- wurtzite CdSe (space group P63mc), -1.6% biaxial strain in the (0001) plane: PBEsol atomic volume 28 Å³ per atom; vs lab value: unstrained CdSe (P63mc): volume 28.05 Å³/atom (diffraction)